Simulation summary

According to HSE06@PBE, Mg₂CdSnO₄ in No. 6 (external pressure of 4 GPa) (remark: doubtful: the cells may differ in a second way, such as a distortion that only some of them made, so their differences needn't come from the stated change) has a theoretical smallest direct gap of 1.915 eV.
At the r2SCAN meta-GGA level, SnPbSi₂Ge₄ in No. 82 (-1% biaxial strain parallel to (001)) shows a theoretical smallest direct gap of 0.341 eV.
At the SCAN level, 3C-SiC in F-43m shows a theoretical smallest direct gap of 5.059 eV. Measurements on it find a smallest direct gap of 6.0 eV (3C, 298 K).
According to DFT-LDA, Cs₄Pb₃GeBr₁₂ in No. 229 has a theoretical smallest direct gap of 1.231 eV.
According to DFT (PBE), HfSiO₄ in No. 115 has a theoretical smallest direct gap of 2.418 eV.
At the GW (G0W0 from PBEsol) level, rocksalt PbSe shows a theoretical smallest direct gap of 0.703 eV. In experiments on it, the smallest direct gap is 0.29 eV (rocksalt, 300 K).
According to GLLB-SC, monoclinic GaAlO₃ (under uniaxial strain of -1.6% in the [100] direction) has a theoretical smallest direct gap of 6.335 eV. When GaAlO3 (alloy, R-3c) is measured, the band gap is 6.45 eV (film, XPS energy-loss onset).
At the r2SCAN0 level, ordered BaZr₀.₅Ti₀.₅O₃ in No. 225 shows a theoretical smallest direct gap of 4.854 eV.
According to GW (G0W0 from PBE), InScO₃ in No. 194 has a theoretical smallest direct gap of 3.590 eV.
At the GW (G0W0 from PBE) level, Tl₂TeCl₆ in No. 225 shows a theoretical smallest direct gap of 3.646 eV.
At the HSE06@PBE level, ordered CdS₀.₂₅Se₀.₂₅Te₀.₅ in No. 6 (external pressure of 2 GPa) shows a theoretical smallest direct gap of 0.827 eV.
According to DFT-LDA, ordered AlAs₀.₂₅P₀.₇₅ in No. 215 (lattice fixed to that of Ga₄AsP₃) has a theoretical smallest direct gap of 1.131 eV.
According to WC, La₈O₈STe₃ in No. 123 has a theoretical smallest direct gap of 1.917 eV.
According to PBE0, TiSi₂GeO₈ in No. 2 has a theoretical smallest direct gap of 4.266 eV.
According to DFT (PBE), pyrite-type HAlO₂ (under uniaxial strain of +2.4% in the [001] direction) has a theoretical smallest direct gap of 5.376 eV.
According to GW (G0W0 from LDA), YAlO3 in P3m1 has a theoretical smallest direct gap of 4.801 eV.
At the GW (G0W0 from PBE) level, ordered Sn₀.₁₂₅Ge₀.₁₂₅Si₀.₇₅ in No. 6 (under uniaxial strain of +1.5% in the [010] direction) (remark: doubtful: the step to a band edge, which was taken from another method's bands, may not hold here) shows a theoretical smallest direct gap of 0.751 eV.
At the r2SCAN meta-GGA level, CdZn₆O₇ in No. 12 shows a theoretical smallest direct gap of 1.211 eV.
According to GW (G0W0 from LDA), ordered Sn₀.₅Si₀.₅O₂ in No. 65 (-4.5% biaxial (100) strain at constant perpendicular cell length) has a theoretical smallest direct gap of 5.591 eV.
At the HSE06@PBE level, antifluorite Rb₂S (-3% biaxial (001) strain at constant perpendicular cell length) shows a theoretical smallest direct gap of 3.463 eV.
At the DFT (PBEsol) level, MgZn3O4 in P3m1 (+2% biaxial strain in the (0001) plane) shows a theoretical smallest direct gap of 1.115 eV. Measurements on Mg0.25Zn0.75O (alloy, wurtzite, P63mc) find a band gap of 3.8 eV (film, 300 K, optical absorption).
According to GW (G0W0 from LDA), B1 RbCl (external pressure of 6 GPa) has a theoretical smallest direct gap of 8.315 eV. As measured, RbCl (NaCl structure, Fm-3m) at ambient pressure has a band gap of 8.5 eV.
According to WC, a sheet of SnSb₂Te₄ (remark: doubtful) has a theoretical smallest direct gap of 0.792 eV.
According to DFT (PBE), YCuTe2 in P3m1 (+2.4% biaxial strain in the (10-10) plane, other dimensions held) has a theoretical smallest direct gap of 1.223 eV.